When FeGaO<sub>3</sub> (gallium ferrite) (R-3) is calculated with r2SCAN+U+rVV10, the shear elastic modulus is 98 GPa and the E is 258 GPa.
When LiBiSe<sub>2</sub> (C2/c) is calculated with r2SCAN+rVV10, the shear elastic modulus is 24 GPa and the E is 61 GPa.
We ran r2SCAN+rVV10 on Ta<sub>2</sub>O<sub>5</sub> (tantala) (Cmmm) and found that its B<sub>0</sub> is 87 GPa.
We ran DFT (r2SCAN) on the (20-21) surface of Ni<sub>3</sub>Ga<sub>2</sub>Ge (P6/mmm) (non-spin-polarized) and found that its vacuum work function is 4.72 eV.
We ran r2SCAN+rVV10 on ThCu<sub>2</sub>As<sub>2</sub> (P-3m1) and found that its ΔE<sub>f</sub> is -0.75 eV atom⁻¹.
We ran r2SCAN+rVV10 on K<sub>5</sub>SbH<sub>3</sub>I (Pmc2<sub>1</sub>) and found that its ΔE<sub>f</sub> is -0.64 eV atom⁻¹.
When Ga<sub>3</sub>AlO<sub>6</sub> (Pna2<sub>1</sub>) is calculated with r2SCAN+rVV10, the ρ<sub>calc</sub> is 5.65 g cm⁻³, the signed distance to the hull of all other phases (positive above) is 13 meV/atom and the cohesion energy is 5.43 eV atom⁻¹.
When the (021) surface of Ca<sub>2</sub>B<sub>2</sub>S<sub>5</sub> (C2/c) is calculated with DFT (r2SCAN), the γ<sub>surf</sub> is 0.48 J m-2.
When MoSeS (molybdenum sulfide selenide) (Cm) is calculated with the study of doping limits (r2SCAN+rVV10, against HSE06's band edges), the p-type Fermi-level pinning energy above the valence-band maximum is -1.35 eV and the E<sub>C</sub> − E<sub>F</sub> at the n-type doping limit is -0.78 eV.
When Ni<sub>3</sub>Pb<sub>2</sub>Si (P6<sub>3</sub>/mmc) is calculated with DFT (r2SCAN), the ΔE<sub>f</sub> is -0.12 eV atom⁻¹.
When CaZr(PO<sub>4</sub>)<sub>2</sub> (I-4m2) is calculated with r2SCAN+U, scaled to measurement, the r2SCAN+U-derived photon energy of Mn(II) emission is 2.42 eV.
We ran r2SCAN+rVV10 on 4H-zinc(II) selenide (P6<sub>3</sub>mc) and found that its volume is 22.4 Å³ per atom. In experiments on ZnSe (F-43m), the volume is 22.76 Å³/atom (diffraction).
We ran DFT (r2SCAN) on K<sub>4</sub>MgCrMo<sub>2</sub>O<sub>12</sub> (P-3) (element: O) and found that its O vacancy formation energy E<sub>vac</sub> at the surface is 4.76 eV.
We ran DFT (r2SCAN) on Sc<sub>4</sub>Zr<sub>3</sub>Pt<sub>8</sub> (Pm-3m) and found that its ΔE<sub>f</sub> is -1.09 eV atom⁻¹.
When the (110) surface of Sr<sub>4</sub>AcAsSe<sub>4</sub> (I4/mmm) is calculated with r2SCAN+rVV10, the γ<sub>surf</sub> is 0.55 J m-2.
When CeFeGe<sub>2</sub> (Immm) is calculated with DFT (r2SCAN), the calculated E<sub>gap</sub> is 0.00 eV.